First-principles data

CaMg₅As₄ [P-3m1, no. 164]
functional: PET-MAD-S 1.6 (machine-learned potential)
volume: 22 Å³/atom

CoW [Pm-3m, no. 221]
functional: HSE12s
remark: not the ground state
volume: 14 Å³/atom

Al₅P₄Sb [Imm2, no. 44]
functional: r2SCAN+D4
volume: 22 Å³/atom

layered LiNbO₂, +2.4% biaxial strain in the (11-20) plane
functional: DFT (LDA)
volume: 10 Å³/atom
lab value: unstrained LiNbO2 (P63/mmc): volume = 9.66 Å³/atom (diffraction)

Pd2SO [Fmmm]
functional: DFT (LDA)
volume: 15 Å³/atom

Cu₃AuInSn [P3m1, no. 156]
functional: DFT-HSE06
volume: 16 Å³/atom

Cs₂RbMg₃H₉ [R-3m, no. 166]
functional: r2SCAN+SOC
volume: 16 Å³/atom

ZrSn₂S₆ [C2/m, no. 12]
functional: BEEF-vdW
volume: 25 Å³/atom

BeZnTe2 [R3m], -1.2% biaxial strain in the (0001) plane
functional: DFT-PBEsol
volume: 25 Å³/atom

Ba4CaTe5 [I4/mmm]
functional: DFT-PBEsol
volume: 40 Å³/atom

SrPtSi₃ [I4mm, no. 107], at 5 GPa
functional: MACE-MPA-0 (machine-learned potential)
volume: 18 Å³/atom

TaAlRu₃ [Cmcm, no. 63]
functional: SevenNet-0 (machine-learned potential)
volume: 15 Å³/atom